{"compound": "Cu₃Sn", "space_group": "P6₃/mmc, no. 194", "system": "substitutional Au impurity at the Cu site (Au(Cu)), 1 of 18 replaced", "method": "rev-vdW-DF2", "average DOS within approximately ±0.4 eV of the Fermi level [states/eV per atom]": 0.255}
{"compound": "ScTaInC", "space_group": "P6̄m2, no. 187", "system": "neutral vacancy on the Ta sublattice (V(Ta)), 32-atom supercell", "method": "PBEsol", "average nearest-neighbor outward relaxation at the defect site [Å]": 0.077, "maximum change in position of a host atom [Å]": 0.098}
{"compound": "ZrMoS4", "space_group": "Cm", "method": "PBE+D3(BJ)", "remark": "doubtful", "average DOS within approximately ±0.4 eV of the Fermi level [states/eV per atom]": 0.204}
{"compound": "cubic BaSnO₃", "method": "SevenNet-0 (machine-learned potential)", "G_VRH [GPa]": 81.42, "VRH Young's modulus [GPa]": 203.4, "stiffness matrix element C11 [GPa]": 241.4, "stiffness matrix element C12 [GPa]": 81.91, "stiffness matrix element C44 [GPa]": 82.57, "Poisson's ratio from the Hill-averaged bulk and shear moduli": 0.249, "experiment": "shear modulus = 99.9 GPa (cubic, ceramic), Young's modulus = 244 GPa (cubic, ceramic, 298 K, about 95% dense), Poisson's ratio = 0.22 (cubic, ceramic, 298 K, about 95% dense, derived from measured E and G)"}
{"compound": "Ni₂B", "space_group": "I4/mcm, no. 140", "method": "PBEsol", "remark": "doubtful: it includes the strain energy of another functional's geometry", "formation energy per atom [eV per atom]": -0.35, "experiment": "formation enthalpy = -63.8 kJ/mol (tetragonal, 298 K)"}
{"compound": "LiAgF₂", "space_group": "P3m1, no. 156", "method": "PBE", "unit-cell edge length a [Å]": 3.146, "cell length c [Å]": 6.264}
{"compound": "Sn₂SSe", "space_group": "P2₁/m, no. 11", "system": "two-dimensional crystal, 1-layer", "method": "rev-vdW-DF2", "ionisation energy [eV]": 4.59}
{"compound": "InAlPSb", "space_group": "P1, no. 1", "system": "substitutional Fe impurity at the Al site (Fe(Al)) (site 3 of 3), 1 of 6 replaced", "method": "PBEsol", "remark": "doubtful: the moment doesn't fit the electron count, so bands are partly filled on this k-mesh", "M_tot per cell [μB]": 3.882, "largest atomic spin magnetic moment [μB]": 2.907}
{"compound": "InGaZnO₄", "space_group": "R3m, no. 160", "system": "substitutional Sn impurity at the Ga site (Sn(Ga)), 1 of 4 replaced", "method": "r²SCAN+rVV10", "calculated maximum gap around the Fermi energy [eV]": 1.334, "calculated energy of the lowest unoccupied state relative to the highest occupied state [eV]": 0.000, "experiment": "undoped InGaZnO4 (R-3m): band gap = 3.27 eV (powder, optical gap)"}
{"compound": "HfZr", "space_group": "P6̄m2, no. 187", "system": "(112̄0)-oriented surface, 9.6 Å thin film", "method": "PBE", "average nearest-neighbour interatomic distance [Å]": 3.045, "film thickness measured between the outermost atomic centers [Å]": 7.798, "shortest interatomic contact [Å]": 3.010}
{"compound": "Al₂S₃", "space_group": "R3̄c, no. 167", "system": "(101̄0)-oriented surface, 3.5 Å thin film", "method": "PBEsol", "specific surface energy [J m-2]": 0.30}
{"compound": "Al5P3As2", "space_group": "R3m", "system": "(11-20) surface, 5.9 Å film", "method": "LDA", "remark": "doubtful: it includes the strain energy of another functional's geometry", "specific surface energy [J m-2]": 1.08}
{"compound": "Zn₂STe", "space_group": "P3m1, no. 156", "system": "(112̄0)-oriented surface, 8.1 Å thin film", "method": "r²SCAN+D3(BJ)", "remark": "doubtful: it includes the strain energy of another functional's geometry", "specific surface energy [J m-2]": 0.35}
{"compound": "InGa3Se4", "space_group": "Cm", "system": "sheet, 2 layers", "method": "LDA", "calculated Eg [eV]": 1.11}
{"compound": "NbC", "space_group": "P6₃/mmc, no. 194", "method": "PBEsol", "calculated Eg [eV]": 0.00, "experiment": "NbC (Fm-3m): band gap = 0 eV (a metal, no gap)"}
{"compound": "zinc-blende SiGe", "space_group": "F4̄3m, no. 216", "system": "(1 1 0)-oriented surface, H-capped slab of thickness 6.0 Å", "method": "PBEsol", "remark": "doubtful: it includes the strain energy of another functional's geometry", "surface formation energy with respect to the bulk and H₂ molecules [J m-2]": 0.248}